Simulation summary

formula, symmetry, system, experiment, functional, remark, result
Sc2HgSeTe3, P1, -, -, vdW-DF-cx, -, average volume per atom 33.2 A^3/atom
Cu3AgPt2, P4/mmm, -, -, DFT (r2SCAN), -, cell parameter a 2.793 Å; c-axis length 10.57 Å; ρ_calc 13.88 g/cm^3; mean nearest-neighbour distance 2.628 Å
CdZnI4, P2221, fixed ZnCdAt4 cell, -, hybrid DFT (HSE06), -, theoretical E_gap 3.71 eV
B3N2P, I-4m2, -1.6% uniaxial strain parallel to [110], -, GFN1-xTB (tight binding), -, theoretical lowest direct bandgap 3.905 eV
LaAgCdP2, P3m1, -, -, DFT (PBEsol), -, theoretical E_gap 0.61 eV
AlGaInAs3, P63mc, -, -, PET-OMat-S (machine-learned potential), -, formation enthalpy -0.32 eV/atom
VW3Si2C6, P3m1, P = 5 GPa, -, DFT (r2SCAN), -, volumetric change -2.058 %
Li3PTeSe3, Cm, -, -, DFT (PBEsol), without LO-TO splitting, maximum zone-center phonon frequency (no LO-TO splitting) 423 cm^-1
CuNi3, I4/mmm, -, -, r2SCAN+rVV10, -, DOS near EF (about ±0.2 eV) 0.839 states/eV per atom; Fermi-surface average of vF 3.018 10⁵ m/s; DOS spin polarization near EF -63.58 %; maximum spin magnetic moment on a single atom 0.728 μ_B
GaZrHf, P63/mmc, -, -, hybrid DFT (HSE06), -, bulk modulus K 117 GPa
TiSi4C5, P3m1, -, -, SCAN+rVV10, -, average electron effective mass 1.03 m₀
ZrHfAsP, P63mc, -, -, hybrid DFT (HSE06), doubtful: it includes the strain energy of another functional's geometry, formation enthalpy -1.44 eV/atom
V3Mn, Cmmm, -, -, PET-OMat-S (machine-learned potential), without LO-TO splitting, maximum zone-center phonon frequency (no LO-TO splitting) 267 cm^-1
WCaF6, P312, -, -, r2SCAN+SOC, -, DOS near EF (about ±0.2 eV) 1.342 states/eV per atom
Ga4PtRu2, I4/mmm, -, -, BEEF-vdW, -, DOS near EF (about ±0.2 eV) 0.483 states/eV per atom
Cu2CdSnTe4, I-42m, +1.6% uniaxial strain along [001], -, DFT (PBEsol), -, strain energy 0.840 meV/atom; applied uniaxial stress (σ > 0 for tension) 0.583 GPa
Fr2AsCl5, I4mm, +0.75% biaxial strain in the (001) plane, -, hybrid DFT (HSE06), -, theoretical E_gap 4.24 eV
CuIrMg4, I422, P = 5 GPa, -, hybrid DFT (HSE06), -, theoretical E_gap 0.00 eV
Zn2HgCdTe4, Cm, -1% uniaxial strain parallel to [100], -, hybrid DFT (HSE06), -, theoretical E_gap 1.26 eV
BiGaF6, R-3, +0.5% biaxial strain in the (11-20) plane, -, DFT (r2SCAN), -, average volume per atom 14.6 A^3/atom
Heusler SnPd2Sc, Fm-3m, +2% uniaxial strain parallel to [001], "unstrained SnPd2Sc (BiF3 type, Fm-3m): band gap 0 eV (a metal, no gap)", hybrid DFT (HSE06), -, theoretical E_gap 0.00 eV
Mg4S2SeTe, C2/m, -, -, hybrid DFT (HSE06), -, theoretical lowest direct bandgap 1.684 eV
WVTi2N2, P4mm, fixed Ti2TaWN2 cell, -, TM, -, DOS near EF (about ±0.2 eV) 0.724 states/eV per atom
Rb4SeTe, R-3m, -, -, vdW-DF3-opt1, without LO-TO splitting, maximum zone-center phonon frequency (no LO-TO splitting) 109 cm^-1
chalcopyrite copper thiogallate, I-42d, ε_biax = +1.5% in the (001) plane, unstrained CuGaS2 (I-42d): volume 18.75 Å³/atom (diffraction), PET-MAD-S 1.6 (machine-learned potential), -, average volume per atom 18.8 A^3/atom
SnCd4S5, I4/mmm, P = 2 GPa, -, DFT (r2SCAN), -, cell parameter a 3.884 Å; c-axis length 27.25 Å; ρ_calc 5.888 g/cm^3; mean nearest-neighbour distance 2.689 Å; shortest bond length from S to its first coordination sphere 2.672 Å; distance from S to its farthest first-shell neighbor 2.806 Å
AlLa2Te, P4/mmm, -, -, TM, -, theoretical E_gap 0.00 eV
Ga2PN, Pmc21, -, -, OFR2, doubtful: it includes the strain energy of another functional's geometry, mixing enthalpy with respect to P63mc GaN and P63mc GaP 163.9 meV/atom
Y2ZnMg3Si4, Fmmm, -, -, DFT (LDA), doubtful: the cell and its end members may not have kept one structure, mixing enthalpy with respect to P4/mmm Mg2YSi2 and P4/mmm Zn2YSi2 2.854 meV/atom
Mo3Ta2C2N3, P-6m2, -, -, DFT (r2SCAN), -, electron-phonon resistivity at 300 K 31.9 μΩ-cm
Pd2SSe, P-4m2, -, -, PET-OMAD-S (machine-learned potential), -, formation enthalpy -0.34 eV/atom
Ti2HfS6, P-31m, ε_biax = -1% in the (0001) plane, -, TPSS, -, theoretical lowest direct bandgap 0.846 eV